Simulation summary

When SrZrZn<sub>4</sub>Sb<sub>4</sub> in P2/m (-1.5% biaxial strain in the (001) plane) is calculated with PBEsol, the lattice constant a is 6.864 Å, the lattice constant b is 4.419 Å, the lattice constant c is 7.918 Å, the density is 6.412 g/cm³, the mean distance to the nearest neighbour is 2.729 Å and the shortest distance from Sb to its first shell of neighbours is 2.608 Å. When La4Se3S in Pm-3m is calculated with PBE (remark: without LO-TO splitting), the top optical phonon is 203 cm⁻¹. When WRe<sub>2</sub> in Fmmm is calculated with r²SCAN, the volume is 15.2 Å³ per atom. When ordered Sc<sub>0.25</sub>Al<sub>0.75</sub>N in Pm is calculated with PBE, the volume is 11.5 Å³ per atom. When LiIn2 in P-3m1 is calculated with revPBE (remark: doubtful: the k-mesh, or the interpolation on it, may be too coarse), the density of states within about 0.2 eV of the Fermi level is 0.307 states/eV per atom and the mean Fermi velocity is 9.361 10⁵ m/s. When ThFe<sub>4</sub>Al<sub>8</sub> in I4/mmm (+1.5% uniaxial strain along [110]) is calculated with PBEsol, the lattice constant a is 8.756 Å, the lattice constant c is 4.979 Å, the density is 5.841 g/cm³, the mean distance to the nearest neighbour is 2.585 Å, the shortest distance from Fe to its first shell of neighbours is 2.489 Å and the longest distance from Fe to its first shell of neighbours is 2.673 Å. We ran PBE on L21 TiCo<sub>2</sub>Mn and found that its volume is 12.4 Å³ per atom. We ran rev-vdW-DF2 on WMoS<sub>2</sub>Se<sub>2</sub> in P-6m2 and found that its shear modulus (Hill average) is 39.29 GPa, its Young's modulus (Hill average) is 95.68 GPa, its elastic constant C11 is 210.8 GPa, its elastic constant C12 is 47.85 GPa and its elastic constant C13 is 12.20 GPa. When mullite-type Bi<sub>2</sub>Al<sub>4</sub>O<sub>9</sub> (+2% biaxial strain in the (001) plane, other dimensions held) is calculated with PBEsol, the hole mass (harmonic mean over directions) is 2.145 m_e and the mean in-plane stress, positive in tension is 4.878 GPa. We ran PET-OMat-S (machine-learned potential) on CuRhAl<sub>2</sub> in P4/mmm and found that its lowest optical phonon at the zone centre (negative if imaginary) is 85.04 cm⁻¹. We ran r²SCAN on TiTaO<sub>4</sub> in I4<sub>1</sub>md and found that its volume is 11.4 Å³ per atom. When stannic oxide in P3<sub>1</sub>21 is calculated with MACE-MPA-0 (machine-learned potential), the volume is 19.4 Å³ per atom. In the lab, SnO2 (P42/mnm) shows a volume of 11.92 Å³/atom (diffraction). We ran PBE+U on FeNi<sub>2</sub>F<sub>9</sub> in P-3m1 and found that its net moment is 0.00 μB per atom. When Sc<sub>2</sub>GaAlN<sub>4</sub> in P3m1 is calculated with GW (G₀W₀@PBEsol), the theoretical smallest direct gap is 3.942 eV. When ordered SnS<sub>0.75</sub>Se<sub>1.25</sub> in Cm is calculated with PBE+D3(BJ), the theoretical smallest direct gap is 0.743 eV. When ordered Sn<sub>0.5</sub>Si<sub>0.5</sub>C in P6<sub>3</sub>mc (-1.5% uniaxial strain along [0001]) is calculated with B3LYP (remark: doubtful: it includes the strain energy of another functional's geometry), the energy relative to the unstrained cell is 4.263 meV/atom. When AgCuAl<sub>2</sub> in P-6m2 is calculated with r²SCAN, the theoretical band gap is 0.00 eV. When Sc2GaAlO6 in R3 is calculated with PBEsol (remark: doubtful), the hole mass (harmonic mean over directions) is 1.971 m_e. When purple plague (AuAl<sub>2</sub>) in Fm-3m (at 16 GPa) is calculated with PBEsol, the density of states within about 0.2 eV of the Fermi level is 0.285 states/eV per atom and the mean Fermi velocity is 10.99 10⁵ m/s. We ran PBEsol on ordered Mg<sub>0.5</sub>Zn<sub>0.5</sub>O in Cm (-1% uniaxial strain along [100]) and found that its theoretical band gap is 1.87 eV. As measured, Mg0.5Zn0.5O (alloy, P63mc) has a band gap of 4.5 eV (film). When a two-dimensional (2D) nanosheet of boron nitride (-1.5% biaxial strain in its plane) is calculated with MACE-MPA-0 (machine-learned potential), the energy relative to the unstrained cell is 10.43 meV/atom and the mean in-plane stress, positive in tension is -4.232 N/m. We ran SCAN on half-Heusler YPdBi in F-43m and found that its energy of formation is -1.13 eV per atom. When Li<sub>2</sub>SbNbO<sub>6</sub> in R3 is calculated with PBEsol, the volume is 10.4 Å³ per atom. When LaSbN<sub>2</sub>Br<sub>2</sub> in Pmm2 is calculated with PBE+D4 (remark: doubtful: the average over energy may be far from the value at the Fermi level itself, and can even change the other way), the density of states within about 0.2 eV of the Fermi level is 0.294 states/eV per atom. We ran SevenNet-l3i5 (machine-learned potential) on BaPb3Al2Nb2O12 in I4mm (remark: without LO-TO splitting) and found that its top optical phonon is 856 cm⁻¹. When Mo<sub>2</sub>Ni<sub>3</sub>P in P6<sub>3</sub>/mmc is calculated with WC, the density of states within about 0.4 eV of the Fermi level is 0.844 states/eV per atom. When ordered Mg<sub>0.75</sub>Cd<sub>0.25</sub>O in Pm-3m (at 1.5 GPa) is calculated with PBEsol, the static permittivity is 17.5. When TiTa<sub>2</sub>IrCo<sub>8</sub> in Cm is calculated with PET-OMat-S (machine-learned potential), the volume is 12.2 Å³ per atom. When LaRu<sub>3</sub>Si<sub>2</sub> in P6/mmm (-1.5% uniaxial strain along [0001]) is calculated with PBE, the lowest optical phonon at the zone centre (negative if imaginary) is 51.43 cm⁻¹. When β-MgCl2 in P-3m1 is calculated with r2SCAN+D4, the volume is 22.2 Å³ per atom. Experiment gives it a volume of 22.68 Å³/atom (diffraction). We ran PBEsol on a two-dimensional (2D) nanosheet of GeAsSe (+2% biaxial strain in its plane) and found that its energy relative to the unstrained cell is 5.278 meV/atom and its mean in-plane stress, positive in tension is 1.042 N/m. We ran SevenNet-l3i5 (machine-learned potential) on Li<sub>2</sub>TaSbO<sub>6</sub> in P4/m (remark: without LO-TO splitting) and found that its top optical phonon is 831 cm⁻¹.